Calculated properties

Compound	Space group	lab value	Method	Remark	Result
Mo3WO8	R-3	-	GGA-PBEsol	-	ρ 8.060 g/cm³; average nearest-neighbor distance 2.008 Å; cell parameter a 7.009 Å; cell length c 8.711 Å; average Mo-site bond length (6 nearest neighbors) 2.049 Å
Ga3InAs3Sb	Pmm2	-	GGA-PBE	-	ρ 5.226 g/cm³; average nearest-neighbor distance 2.546 Å; cell parameter a 4.209 Å; unit-cell edge length b 8.489 Å; cell length c 5.964 Å; average As-site bond length (4 nearest neighbors) 2.546 Å
WHfC	Pnma	-	GGA-PBE	-	ρ 14.62 g/cm³; average nearest-neighbor distance 2.174 Å; cell parameter a 11.06 Å; unit-cell edge length b 3.124 Å; cell length c 4.921 Å; average W-site bond length (3 nearest neighbors) 2.139 Å
In2GaNAs2	I-4m2	-	GGA-PBE	-	ρ 5.670 g/cm³; average nearest-neighbor distance 2.375 Å; cell parameter a 4.010 Å; cell length c 16.88 Å; average N-site bond length (4 nearest neighbors) 2.287 Å
half-Heusler ScNiSb	-	a = 6.07 Å (X-ray diffraction)	GGA-PBEsol	-	ρ 6.840 g/cm³; average nearest-neighbor distance 2.610 Å; cell parameter a 6.027 Å; average Sc-site bond length (4 nearest neighbors) 2.610 Å
Zn3Cd2MnO6	P3m1	-	GGA-PBE	-	ρ 5.633 g/cm³; average nearest-neighbor distance 2.037 Å; cell parameter a 3.408 Å; cell length c 16.76 Å; average Mn-site bond length (4 nearest neighbors) 2.046 Å
MoSnO4F2	Pmmm	-	GGA-PBE	-	ρ 4.212 g/cm³; average nearest-neighbor distance 1.918 Å; cell parameter a 3.842 Å; unit-cell edge length b 4.141 Å; cell length c 7.846 Å; average Sn-site bond length (6 nearest neighbors) 2.034 Å
SnPdAgAu	P3m1	-	GGA-PBEsol	-	ρ 10.85 g/cm³; average nearest-neighbor distance 2.707 Å; cell parameter a 4.130 Å; cell length c 5.491 Å; average Ag-site bond length (8 nearest neighbors) 2.771 Å
Co3In2	P-3m1	-	GGA-PBE	not the ground state	ρ 8.390 g/cm³; average nearest-neighbor distance 2.515 Å; cell parameter a 4.101 Å; cell length c 5.523 Å; average distance from the Co site to its first coordination shell 2.659 Å
BeSe	Fm-3m	BeSe (zincblende, F-43m): density = 4.32 g/cm³ (calculated density)	GGA-PBEsol	-	ρ 5.045 g/cm³; average nearest-neighbor distance 2.437 Å; cell parameter a 4.875 Å; minimum Be–neighbor distance d_min 2.437 Å
Nb2CAl MAX phase	P63/mmc	density = 6.5 g/cm³, a = 3.103, c = 13.83 Å	r²SCAN	-	ρ 6.418 g/cm³; average nearest-neighbor distance 2.355 Å; cell parameter a 3.103 Å; cell length c 13.95 Å; average Al-site bond length (12 nearest neighbors) 2.985 Å
NbGe2	Cmcm	NbGe2 (CrSi2 type, P6222): density = 8.2 g/cm³ (x-ray density)	GGA-PBE	-	ρ 7.775 g/cm³; average nearest-neighbor distance 2.660 Å; cell parameter a 3.720 Å; unit-cell edge length b 14.70 Å; cell length c 3.721 Å; minimum Nb–neighbor distance d_min 2.719 Å
rock-salt AgCl	Fm-3m	density = 5.57 g/cm³ (NaCl type), a = 5.55 Å (298 K)	GGA-PBEsol	-	ρ 5.899 g/cm³; average nearest-neighbor distance 2.722 Å; cell parameter a 5.444 Å; average Ag-site bond length (6 nearest neighbors) 2.722 Å
1T-MnO2	-	MnO2 (phase not stated): density = 5026 kg/m³ (298 K)	PBE+D3(BJ)	-	ρ 4.409 g/cm³; average nearest-neighbor distance 1.915 Å; cell parameter a 2.872 Å; cell length c 4.583 Å; minimum Mn–neighbor distance d_min 1.915 Å
Co2PtNiSi4	Pm	-	r²SCAN	-	ρ 8.036 g/cm³; average nearest-neighbor distance 2.279 Å; cell parameter a 5.146 Å; unit-cell edge length b 3.337 Å; cell length c 5.824 Å; β (conventional cell) 90.32 degrees
Sn2Pd3Co3	R3m	-	LDA	-	ρ 10.88 g/cm³; average nearest-neighbor distance 2.503 Å; cell parameter a 4.292 Å; cell length c 21.05 Å; average distance from the Pd site to its first coordination shell 2.703 Å